Computed values

| Formula | Space group | System | Functional | Remark | Result | measured |
|---|---|---|---|---|---|---|
| TaNi<sub>3</sub> | Fm-3m, #225 | - | revPBE | - | atomic volume 12.8 Å3/atom | TaNi3 (Pmmn): volume 12.22 Å³/atom (diffraction) |
| hexagonal Pd<sub>2</sub>Ge | P-62m, #189 | under biaxial strain of +4.5% in the (10-10) plane, other dimensions fixed | PET-OMat-S (machine-learned potential) | - | ΔE vs. the undeformed cell 51.69 meV/atom; average in-plane normal stress (+ tensile, − compressive) 10.31 GPa | - |
| Ba<sub>2</sub>HfPbO<sub>6</sub> | P4/mmm, #123 | - | PBE | without LO-TO splitting | ω<sub>max</sub>(Γ) 659 cm-1 | - |
| ZnTe | P63mc | -0.75% uniaxial strain along [11-20] | PBEsol | - | atomic volume 27.6 Å3/atom | unstrained ZnTe (F-43m): volume 28.22 Å³/atom (diffraction) |
| B20 RuGe | P213 | - | PBE0@PBE | doubtful: the step to a band edge, which was taken from another method's bands, may not hold here | calculated lowest direct band-gap energy E<sub>dir</sub> 0.865 eV | band gap 0.15 eV (B20 cubic, ceramic, electrical resistivity) |
| Cs<sub>2</sub>Ag<sub>2</sub>TiTe<sub>4</sub> | P4<sub>2</sub>/mcm, #132 | - | LDA | - | electron effective mass 0.79 m_e | - |
| defect chalcopyrite ZnGa<sub>2</sub>Se<sub>4</sub> | - | - | PBE | - | atomic volume 25.0 Å3/atom | - |
| ordered ZnS<sub>0.5</sub>Se<sub>0.5</sub> | Cm, #8 | - | PBEsol | - | m<sub>h</sub>* (harmonic average over directions) 0.283 m_e | - |
| Sn2S3Se | P3m1 | -0.75% biaxial strain in the (0001) plane | rev-vdW-DF2 | - | calculated band gap 0.41 eV | - |
| SrAl<sub>2</sub>SnO<sub>6</sub> | P-3m1, #164 | - | MACE-MPA-0 (machine-learned potential) | - | isotropic shear modulus μ (Hill approximation) 44.99 GPa; Hill Young's modulus E<sub>H</sub> 122.5 GPa; elastic stiffness coefficient c<sub>11</sub> 164.8 GPa; elastic stiffness coefficient c<sub>12</sub> 115.0 GPa; elastic stiffness coefficient c<sub>13</sub> 140.0 GPa; elastic stiffness coefficient c<sub>33</sub> 273.2 GPa | - |
| ordered Ga<sub>0.5</sub>Al<sub>0.5</sub>N | P3m1, #156 | at a pressure of 7.5 GPa | PBEsol | - | ΔV/V -3.496 % | - |
| fluorite-type CoSi<sub>2</sub> | - | (001) biaxial strain, ε = -1% | GFN1-xTB (tight binding) | - | ΔE vs. the undeformed cell 1.352 meV/atom; average in-plane normal stress (+ tensile, − compressive) -1.560 GPa | - |
| KYNb2O6 | P4/mmm | - | WC | - | density of states N(E) averaged over approximately E<sub>F</sub> ± 0.2 eV 0.304 states/eV per atom | - |
| NaCsGeF6 | F-43m | - | HSE06@PBE | - | calculated band gap 8.16 eV | - |
| NaScF<sub>4</sub> | P-6, #174 | under biaxial strain of +2% in the (11-20) plane, other dimensions fixed | r2SCAN | doubtful | m<sub>h</sub>* (harmonic average over directions) 6.100 m_e | - |
| rock-salt NaF | Fm-3m, #225 | at a pressure of 2 GPa | GW (G0W0 from PBE) | - | calculated lowest direct band-gap energy E<sub>dir</sub> 11.15 eV | NaF (Fm-3m) at ambient pressure: band gap 11.5 eV (approximate) |